marcasite-type As2Ru (Pnnm), (001)-plane biaxial strain: +2%, cell clamped out of plane
functional: GW (G₀W₀@PBEsol)
calculated band gap: 0.7 eV
observed: unstrained As2Ru (Pnnm): band gap 0.69 eV (powder, temperature-dependent resistivity)

B1 CTi, +0.8% equibiaxial strain in (110)
functional: MEAM (force field)
lowest optical phonon at the zone centre (negative if imaginary): 685.2 cm⁻¹

tetragonal ordered Hf0.5Ti0.5Ge (P4/mmm)
functional: r2SCAN meta-GGA
elastic constant C13: 42.98 GPa
elastic constant C33: 266.4 GPa
elastic constant C44: 23.96 GPa
Drude plasma energy (mean over directions): 2.611 eV
Drude plasma energy (in the basal plane): 2.598 eV
Drude plasma energy (along c): 2.637 eV

tetragonal O4SiTi (I-4m2)
functional: GGA-PBEsol
lattice constant a: 3.596 Å
lattice constant c: 9.335 Å
density: 3.849 g/cm³
mean distance to the nearest neighbour: 1.799 Å
shortest distance from Ti to its first shell of neighbours: 1.890 Å
longest distance from Ti to its first shell of neighbours: 2.024 Å

CsCl-type RuSc, +1% equibiaxial strain in (001)
functional: GGA-PBEsol
lowest optical phonon at the zone centre (negative if imaginary): 212.4 cm⁻¹

rhombohedral Al2N4ScY (R3m)
functional: PET-OMat-S (machine-learned potential)
shear modulus (Hill average): 124.8 GPa
Young's modulus (Hill average): 308.7 GPa
elastic constant C11: 378.4 GPa
elastic constant C12: 126.0 GPa
elastic constant C13: 73.13 GPa
elastic constant C33: 457.4 GPa

NaCl-type SSr, (111)-plane biaxial strain: +4.5%, cell clamped out of plane
functional: GGA-PBEsol
remark: without LO-TO splitting
top optical phonon: 149 cm-1
observed: unstrained SSr (Fm-3m): zone-centre TO phonon 185 cm⁻¹

w-BN
functional: DFT-LDA
volume: 6 Å³/atom
observed: BN (F-43m): volume 5.91 Å³/atom (diffraction)

galena (PbS) (Fm-3m), at 1 GPa
functional: GGA-PBEsol
longitudinal speed of sound in a polycrystal: 3.743 km/s
transverse speed of sound in a polycrystal: 2.084 km/s
elastic Debye temperature: 235.3 K
observed: PbS (NaCl type, Fm-3m) at ambient pressure: longitudinal speed of sound 3460 m/s, transverse speed of sound 1910 m/s; PbS (cubic, Fm-3m) at ambient pressure: Debye temperature 227 K (single crystal)

hcp Mg (P63/mmc), +1% biaxial strain in the (0001) plane
functional: GGA-PBE
calculated band gap: 0.0 eV
observed: unstrained Mg (hex, P63/mmc): band gap 0 eV (a metal, no gap)

rhombohedral CCaN2 (R-3m)
functional: GGA-PBE
volume: 15 Å³/atom
observed: volume 14.54 Å³/atom (diffraction)

cubic ordered Cs0.25Rb0.75Cl (Pm-3m)
functional: DFT-LDA
volume: 34 Å³/atom

TlBiS2 (R-3m)
functional: DFT-LDA
volume: 26 Å³/atom
observed: volume 26.59 Å³/atom (295 K, diffraction)

rock-salt LaS (Fm-3m), at 1.5 gigapascals
functional: r2SCAN meta-GGA
volume: 25 Å³/atom
observed: LaS (Fm-3m) at ambient pressure: volume 24.24 Å³/atom (diffraction)

RbTlO2 (R-3m)
functional: GGA-PBEsol
calculated band gap: 0.9 eV

NiRu2Al3 (P-3m1)
functional: PET-OMAD-S (machine-learned potential)
bulk modulus: 192 GPa